rock-salt VC (Fm-3m)
functional: DFT (PBEsol)
mean density of states in a window of roughly ±0.4 eV centred on EF: 0.541 states/eV per atom

CsCl-type MgPd (Pm-3m), neutral Mg-on-Pd antisite, 32-atom cell
functional: DFT (PBEsol)
mean density of states in a window of roughly ±0.4 eV centred on EF: 0.365 states/eV per atom

CoAgAl2 (P4/mmm)
functional: DFT (PBEsol)
mean density of states in a window of roughly ±0.4 eV centred on EF: 0.377 states/eV per atom
spin polarisation in the vicinity of the Fermi level: 2.79 %
maximum spin magnetic moment on a single atom: 0.521 μ_B

cubic FeCo8Se8 (Fm-3m)
functional: DFT (PBEsol)
mean density of states in a window of roughly ±0.4 eV centred on EF: 0.567 states/eV per atom

rhombohedral Zr5C2N3 (R-3m), point defect Hf_{Zr} (site 3 of 3), doped with 20% hafnium
functional: DFT (PBEsol)
mean density of states in a window of roughly ±0.4 eV centred on EF: 0.252 states/eV per atom

BaSi2 (P6/mmm), As substituting for Si, 1 in 24
functional: DFT (PBEsol)
mean density of states in a window of roughly ±0.4 eV centred on EF: 0.527 states/eV per atom

rhombohedral HfTaSi2 (R-3m), point defect V_{Ta}^0, 28 atoms per supercell
functional: DFT (PBE)
mean density of states in a window of roughly ±0.4 eV centred on EF: 0.496 states/eV per atom

trigonal MoN (P3m1), point defect V_{Mo}^0, 36 atoms per supercell
functional: r2SCAN meta-GGA
mean density of states in a window of roughly ±0.4 eV centred on EF: 0.442 states/eV per atom

monoclinic TiPt3SSe7 (Pm), point defect P_{Se} (site 2 of 7), 1 in every 14 substituted
functional: PBE+D3(BJ)
mean density of states in a window of roughly ±0.4 eV centred on EF: 0.236 states/eV per atom

hexagonal Fe2SnSi (P-6m2)
functional: DFT-LDA
mean density of states in a window of roughly ±0.4 eV centred on EF: 0.944 states/eV per atom
spin polarisation in the vicinity of the Fermi level: -52.96 %
maximum spin magnetic moment on a single atom: 1.270 μ_B

orthorhombic TaSiCSn (Pmm2), point defect V_{Sn}^0, 32 atoms per supercell
functional: DFT (PBEsol)
mean density of states in a window of roughly ±0.4 eV centred on EF: 0.451 states/eV per atom

stannite Cu2MnSnS4 (I-42m)
functional: PW91
mean density of states in a window of roughly ±0.4 eV centred on EF: 0.137 states/eV per atom
spin polarisation in the vicinity of the Fermi level: 11.07 %
maximum spin magnetic moment on a single atom: 4.267 μ_B
measured: ordered moment 4.28 μB (single crystal, for Mn, 2 K, single-crystal neutron diffraction)